First-principles data

Compound  Space group  Case  Functional  Remark  Result  expt.
tetragonal ordered Ge0.5Si0.5O2  I41/amd  -  GGA-PBEsol  -  electron band mass 0.27 m_e  -
cubic ZrPbO3  Pm-3m  using the PbTiO3 cell parameters  HSEsol  -  calculated minimum direct band gap 3.348 eV  -
hcp Lu  -  -  GGA-PBE  -  mean density of states in a window of roughly ±0.2 eV centred on EF 1.735 states/eV per atom; average vF 2.937 10⁵ m/s  -
CdCuO2  R3m  -0.5% uniaxial strain along [0001]  WC  -  mean density of states in a window of roughly ±0.2 eV centred on EF 0.768 states/eV per atom; average vF 2.033 10⁵ m/s; maximum site-projected spin moment 0.000 μB  -
tetragonal GeSc2Se2Te2  I-4m2  +2.25% strain along [100], no Poisson relaxation  GGA-PBE  doubtful: the gap is so narrow that the bands may be inverted  electron band mass 0.35 m_e  -
monoclinic Nb2O5  P2/m  -  MACE-MPA-0+D3(BJ) (machine-learned potential)  doubtful  cell volume per atom 14.3 A^3/atom  Nb2O5 (C2/c): volume = 11.91 Å³/atom (diffraction)
ordered ZrSe1.5S0.5  -  sheet, using the Pt2Se3S cell parameters  GGA-PBE  -  ionization potential (IP) 5.49 eV  -
tetragonal Co2RhW  P4/mmm  -  GGA-PBE  -  Drude plasma energy ħω_p along the c axis 4.168 eV; ⟨ρλ⟩ (orientational average) 13.92 10⁻¹⁶ Ω m²; bulk resistivity × MFP, basal plane 15.14 10⁻¹⁶ Ω m²; product of resistivity and electron mean free path along the c direction 11.98 10⁻¹⁶ Ω m²  -
tetragonal Ni5PdFeCo  P4/mmm  -  GGA-PBEsol  -  cell volume per atom 11.2 A^3/atom  -
orthorhombic Co3Fe3Mn2  Pmm2  -  PET-OMat-S (machine-learned potential)  -  formation energy from the elements 0.03 eV atom⁻¹  -
K2BiSbO6  R3  -  GGA-PBE  -  cell parameter a 5.638 angstrom; c 18.56 angstrom; density 4.924 g/cm^3; mean NN distance 2.171 angstrom; shortest center-to-vertex distance in the Bi coordination polyhedron 2.147 angstrom; longest Bi–neighbour distance in the first coordination sphere 2.169 angstrom  -
monoclinic Pt3IrSi4  Pm  -2% strain applied along the [001] axis  GGA-PBEsol  -  mean density of states in a window of roughly ±0.2 eV centred on EF 0.218 states/eV per atom; energy difference ΔE with respect to the unstrained lattice 4.293 meV/atom; σ (uniaxial, tension positive) -4.538 GPa  -